Calculated properties

When W2ReTe4Se2 in P3m1 is calculated with LDA (remark: doubtful: it includes the strain energy of another functional's geometry), the formation energy is -0.08 eV/atom.
We ran HSE06+D3(BJ) on ZrNAt in Pmmn and found that its formation energy is -1.64 eV/atom.
We ran r2SCAN+D3(BJ) on VTeS in P2/m (ferromagnetically ordered) and found that its formation energy is -0.76 eV/atom.
When TiPt9Cu2 in I4/mmm (56% unlike-species pairs, I4/mmm ordering) is calculated with r2SCAN, the formation energy is -0.41 eV/atom.
As measured, Ti3Al (P63/mmc) has a formation enthalpy of -100 kJ/mol. When α2-trititanium aluminide is calculated with SCAN+rVV10, the formation energy is -0.30 eV/atom.
We ran PBE+U on EuNiCd4 in Cmcm and found that its formation energy is -0.17 eV/atom.
We ran rev-vdW-DF2 on AsS2 in P-3m1 and found that its formation energy is -0.09 eV/atom.
When RbLa2TlSe4 in P-6m2 is calculated with rSCAN, the formation energy is -1.86 eV/atom.
We ran PBEsol on Y8Se3 in R-3m and found that its formation energy is -0.94 eV/atom.
We ran PBEsol on NbIr2Ru in Cmcm and found that its formation energy is -0.50 eV/atom.
When V6CSb in R-3 is calculated with PBEsol, the formation energy is -0.15 eV/atom.
We ran PET-OMat-S (machine-learned potential) on Au5NiBi in P4/mmm and found that its formation energy is 0.07 eV/atom.
We ran r2SCAN on BaTiP2 in R-3m and found that its formation energy is -1.10 eV/atom.
When TiNi3 (P63/mmc) is measured, the formation enthalpy is -140.16 kJ/mol (298 K). When D024 TiNi3 is calculated with LDA, the formation energy is -0.54 eV/atom.
When Ru4Zn3Sn in I4/mmm is calculated with PBEsol, the formation energy is 0.09 eV/atom.
When Co2NiSn in P4/mmm is calculated with r2SCAN (remark: doubtful: it relaxed to a cell whose proportions differ from the given one's by over 8%), the formation energy is 0.09 eV/atom.